Computed values

We ran r²SCAN+D3(BJ) on potassium metaantimonate (KSbO₃) in R3̄, no. 148 and found that its theoretical Eg (direct) is 3.724 eV. We ran PBE+D3(BJ) on BiC₂Nb in P6₃mc, no. 186 (P = 0.5 GPa) and found that its theoretical Eg (direct) is 0.923 eV. We ran HSEsol on MoCrS4 in P-6m2 and found that its theoretical Eg (direct) is 1.092 eV. We ran rVV10 on stannous oxide (SnO) in Pmn2₁, no. 31 ((010)-plane biaxial strain: +2.4%) and found that its theoretical Eg (direct) is 2.198 eV. Experimentally, unstrained SnO (P4/nmm) has a smallest direct gap of 2.27 eV. We ran DFT (r2SCAN) on S₃SnZr in R3m, no. 160 and found that its theoretical Eg (direct) is 1.787 eV. Measurements on S3SnZr (Pnma) find a band gap of 1.21 eV (powder, optical measurement). When Li2IBr in P4/mmm is calculated with GW (G₀W₀@PBE), the theoretical Eg (direct) is 6.234 eV. When GeO₈SiSn₂ in Cmmm, no. 65 (under uniaxial strain of +1.2% in the [001] direction) is calculated with GW (G₀W₀@PBE), the theoretical Eg (direct) is 3.088 eV. We ran DFT-PBE on Mo₃Se₄Te₄W in Pm, no. 6 ((001)-plane biaxial strain: +2.25%) and found that its theoretical Eg (direct) is 0.908 eV. When AgF₂Li in Pmn2₁, no. 31 is calculated with HSE06@PBE, the theoretical Eg (direct) is 3.401 eV. We ran DFT-PBEsol on titania (TiO₂) in P3₂21, no. 154 (under uniaxial strain of -0.8% in the [11̄00] direction) and found that its theoretical Eg (direct) is 3.475 eV. Experiment gives unstrained TiO2 (anatase, I41/amd) a smallest direct gap of 3.98 eV (experiment quoted from earlier work). We ran HSE06@PBE on BGaNP in P3m1, no. 156 and found that its theoretical Eg (direct) is 1.366 eV. When ordered Ge₀.₅Si₀.₅O₂ in I4₁md, no. 109 is calculated with r²SCAN0, the theoretical Eg (direct) is 6.377 eV. We ran DFT (r2SCAN) on PbAs2S4 in Pnma and found that its theoretical Eg (direct) is 1.079 eV. When Br₃HgK in R3̄c, no. 167 is calculated with DFT-PBE, the theoretical Eg (direct) is 0.309 eV. When Ge3TiO8 in C2/m is calculated with LDA+U, the theoretical Eg (direct) is 2.130 eV. We ran HSE06@PBE on CdZnTe2 in P3m1 and found that its theoretical Eg (direct) is 1.349 eV. We ran PBE0@PBE on Cd₂Te₃Zn in I4̄m2, no. 119 and found that its theoretical Eg (direct) is 2.078 eV. We ran GW (G₀W₀@PBEsol) on Hf3ZrO8 in P-42m and found that its theoretical Eg (direct) is 6.241 eV. We ran PBE+D3 on elemental selenium (Se) in P3₁21, no. 152 ([0001] axis strained by +2%, remaining dimensions unchanged) and found that its theoretical Eg (direct) is 0.507 eV. As measured, unstrained Se (P3221) has a smallest direct gap of 1.95 eV (at an unstated temperature). When CsPbClI2 in Pmmm (at 1 GPa) is calculated with DFT-PBE, the theoretical Eg (direct) is 2.411 eV. When Br₃CsCu₂ in Cmcm, no. 63 is calculated with HSEsol, the theoretical Eg (direct) is 2.955 eV. Experiment gives Br3CsCu2 (Cmcm) an optical gap of 3.89 eV (powder, photoluminescence excitation peak at room temperature). We ran MS2 on cadmium(II) selenide (CdSe) in F4̄3m, no. 216 (in the CdS lattice) and found that its theoretical Eg (direct) is 1.153 eV. Experiment gives unstrained CdSe (zincblende, F-43m) a band gap of 1.7 eV (300 K). When antifluorite lithium sulphide is calculated with GW (G₀W₀@PBE), the theoretical Eg (direct) is 6.157 eV. We ran RPBE on disodium acetylide (NaC) in I4₁/acd, no. 142 and found that its theoretical Eg (direct) is 3.678 eV. When ordered Mg₀.₅Zn₀.₅Se in R3m, no. 160 is calculated with PW91, the theoretical Eg (direct) is 1.653 eV. We ran PBE0@PBE on Y2GaN3 in I4/mmm and found that its theoretical Eg (direct) is 2.601 eV. We ran rev-vdW-DF2 on ordered WSe₀.₇₅Te₁.₂₅ in P3m1, no. 156 ((0001)-plane biaxial strain: -0.8%) and found that its theoretical Eg (direct) is 0.983 eV. When geikielite (MgTiO3) in R-3 is calculated with hybrid DFT (HSE06), the theoretical Eg (direct) is 5.327 eV. When it is measured, the band gap is 3.7 eV (geikielite). When Sc2CCl2 in P-3m1 (on the lattice of Ti2CCl2) is calculated with HSEsol, the theoretical Eg (direct) is 1.554 eV. When SrAl2ZrO6 in R32 (at 8 GPa) is calculated with HSE06@PBE, the theoretical Eg (direct) is 5.642 eV. We ran GW (G₀W₀@PBE) on zinc-blende CdS in F-43m (+3% biaxial strain in the (111) plane) and found that its theoretical Eg (direct) is 1.537 eV. In experiments on unstrained CdS (sphalerite, F-43m), the band gap is 2.4 eV. We ran HSE06@PBE on forsterite (dimagnesium silicate) in Pnma, no. 62 (under uniaxial strain of +0.75% in the [100] direction) and found that its theoretical Eg (direct) is 6.712 eV. Experimentally, unstrained Mg2SiO4 (forsterite, Pnma) has an optical gap of 7.5 eV (single crystal, onset of absorption, possibly excitonic, band gap may be higher, optical transmission).